According to HSE06, Ba2SeH2 (I4/mmm) has an average volume per atom of 24.2 Å^3/atom.
According to optB88-vdW, Ca$_{4}$Se$_{3}$Te (R$\bar{3}$m, #166) has an average volume per atom of 27.7 Å^3/atom.
At the HSE06 level, Pd7In (I4/mmm) (+1% uniaxial strain along [100]) shows an average volume per atom of 15.4 Å^3/atom.
According to vdW-DF-cx, AuPdPtZr (Pmmm, #47) has a mean density of states in a window of roughly ±0.2 eV centred on E$_{F}$ of 1.218 states/eV per atom and an average Fermi velocity of 2.094 10⁵ m/s.
At the PBEsol level, CSc$_{3}$ (R$\bar{3}$c, #167) shows a bulk modulus K of 84 GPa.
At the r2SCAN level, O$_{6}$PbPtW (P312, #149) shows an average volume per atom of 14.2 Å^3/atom.
According to r2SCAN+rVV10, Nb$_{2}$O$_{7}$Sr$_{2}$ (Cmc2$_{1}$, #36) has an average volume per atom of 13.7 Å^3/atom. When Nb2O7Sr2 (Cmc21) is measured, the volume is 13.58 Å³/atom (diffraction).
At the PBEsol level, Al$_{3}$BaMg (I$\bar{4}$m2, #119) ([100] axis strained uniaxially by -1%) (remark: without LO-TO splitting) shows a maximum zone-center phonon frequency (no LO-TO splitting) of 322 cm-1.
According to PET-OMAD-S (machine-learned potential), NbAl (P-6m2) (remark: without LO-TO splitting) has a maximum zone-center phonon frequency (no LO-TO splitting) of 348 cm-1.
According to GLLB-SC, AsB$_{2}$P (P$\bar{4}$m2, #115) (uniaxial ε_[100] = -3.6%, ε$_{⊥}$ = 0) has a calculated band-gap energy of 1.06 eV.
At the r2SCAN+D4 level, Al$_{2}$Ga$_{2}$In$_{3}$P$_{7}$ (Imm2, #44) (remark: doubtful: it includes the strain energy of another functional's geometry) shows a formation energy per atom of -0.50 eV/atom.
According to optPBE-vdW, CdSe$_{3}$TeZn$_{3}$ (P3m1, #156) (uniaxial ε_[11$\bar{2}$0] = +1.5%, ε$_{⊥}$ = 0) has a strain energy of 1.032 meV/atom and a uniaxial tensile stress (negative in compression) of 0.990 GPa.
At the MACE-MPA-0 (machine-learned potential) level, AlInNi$_{2}$Pt$_{2}$Ti$_{2}$ (P$\bar{4}$m2, #115) (under an applied pressure of 9 GPa) shows a lowest optical phonon frequency at Γ (imaginary shown as negative) of 81.88 cm-1.
At the PBEsol level, O$_{2}$Sc$_{2}$Se (P$\bar{3}$m1, #164) ([0001] axis strained uniaxially by -1%) shows an average volume per atom of 13.9 Å^3/atom.
According to SevenNet-0 (machine-learned potential), Bi2GaO4F (C2/m) has an average volume per atom of 13.5 Å^3/atom.
According to HSE06, SeTi (P6$_{3}$/mmc, #194) ([0001] axis strained uniaxially by +0.5%) (remark: without LO-TO splitting) has a maximum zone-center phonon frequency (no LO-TO splitting) of 276 cm-1.
According to r2SCAN, Al$_{2}$C$_{2}$Ca (P$\bar{3}$m1, #164) has a density ρ of 3.021 g cm⁻³, a ⟨d$_{NN}$⟩ of 2.182 Å, a lattice parameter a of 3.461 Å, a c lattice constant of 6.256 Å and an average Ca-site bond length (12 nearest neighbors) of 2.868 Å.
According to optB88-vdW, AuSnZr$_{6}$ (Pm$\bar{3}$, #200) has a mean density of states in a window of roughly ±0.4 eV centred on E$_{F}$ of 0.854 states/eV per atom.
At the PBEsol level, hexagonal CW (under biaxial strain of -3% in the (11$\bar{2}$0) plane) shows a lowest optical phonon frequency at Γ (imaginary shown as negative) of 662.3 cm-1.
According to r2SCAN+D3(BJ), Ag$_{4}$Au$_{2}$NaRbS$_{4}$ (C2/m, #12) has an electron band mass of 0.39 m0.
According to r2SCAN, B$_{4}$HfTi (P6/mmm, #191) has a mean density of states in a window of roughly ±0.2 eV centred on E$_{F}$ of 0.133 states/eV per atom, a ħω_p (directional average) of 4.190 eV, a basal-plane Drude plasma energy ħω_p of 4.395 eV, a Drude plasma frequency for light polarized along c of 3.746 eV, a ρ × λ (directional average) of 21.79 10⁻¹⁶ Ω m² and a basal-plane ρλ of 19.27 10⁻¹⁶ Ω m².
According to r2SCAN, CuSi (Immm, #71) (under an applied pressure of 10 GPa) (remark: doubtful) has an average Fermi velocity of 8.411 10⁵ m/s.
According to PBEsol, In4AlN3Sb2 (Imm2) has a formation energy per atom of -0.02 eV/atom.
According to r2SCAN, Ca$_{4}$CdSi$_{4}$Zn$_{3}$ (Imm2, #44) has an average volume per atom of 21.7 Å^3/atom.
According to PET-OMat-S (machine-learned potential), cubic perovskite BaFeO$_{3}$ (under biaxial strain of +1.2% in the (111) plane) has an average volume per atom of 13.3 Å^3/atom. In experiments on unstrained BaFeO3 (R3m), the volume is 13.08 Å³/atom (293 K, diffraction).
According to N12, MoO$_{6}$W (R3m, #160) (under an applied pressure of 6 GPa) has an average volume per atom of 13.4 Å^3/atom.
According to HISS+SOC, IrSnTe (P21/c) (-1.5% biaxial strain in the (001) plane) has an average volume per atom of 21.6 Å^3/atom.
According to PBEsol, HfSbZn (P4/nmm, #129) has a calculated band-gap energy of 0.00 eV.
According to HSE06, AlCo$_{3}$YZr (R3m, #160) has a calculated band-gap energy of 0.00 eV.
At the LDA level, Cs$_{2}$F$_{6}$NaZn (Fm$\bar{3}$m, #225) (under an applied pressure of 4 GPa) (remark: doubtful: the average over energy may be far from the value at the Fermi level itself, and can even change the other way) shows a mean density of states in a window of roughly ±0.2 eV centred on E$_{F}$ of 1.364 states/eV per atom.
According to HSE06, orthorhombic Ag$_{3}$Sn ([010] axis strained uniaxially by +0.75%) has an average volume per atom of 19.1 Å^3/atom. Experiment gives unstrained Ag3Sn (Pmmn) a volume of 18.49 Å³/atom (diffraction).
At the SevenNet-l3i5 (machine-learned potential) level, NbPt$_{2}$Rh$_{2}$TiZn$_{2}$ (C222, #21) shows a formation energy per atom of -0.66 eV/atom.